K2NiF4-type Cs2CdCl4 (I4/mmm): calculated and measured properties

Lattice constant c
- experiment: 16.88 Å (diffraction)
- calculated, r2SCAN: 17 Å